{"compound": "CsCl-type MgLi", "method": "PET-OMat-S (machine-learned potential)", "volume per atom [Å³ per atom]": 20}
{"compound": "Zr8Mo4CN3", "space_group": "P-3m1, no. 164", "system": "at 4 GPa", "method": "DFT-r2SCAN", "volume per atom [Å³ per atom]": 16}
{"compound": "HfMnPb", "space_group": "P-62c, no. 190", "method": "DFT-PBE", "volume per atom [Å³ per atom]": 20}
{"compound": "YLaN2", "space_group": "P4/mmm, no. 123", "method": "LAK", "volume per atom [Å³ per atom]": 17}
{"compound": "PdCo2Ni", "space_group": "P2_1/m, no. 11", "system": "-1% biaxial strain in the (100) plane", "method": "EAM (force field)", "volume per atom [Å³ per atom]": 12}
{"compound": "W4S3Se5", "space_group": "P3m1", "method": "PBE+D3(BJ)", "volume per atom [Å³ per atom]": 19}
{"compound": "Pd", "space_group": "I4/mmm, no. 139", "method": "vdW-DF2", "volume per atom [Å³ per atom]": 17, "measured": "Pd (Fm-3m): volume = 14.75 Å³/atom (diffraction)"}
{"compound": "In3SbAs2", "space_group": "Imm2, no. 44", "method": "DFT-PBEsol", "volume per atom [Å³ per atom]": 30}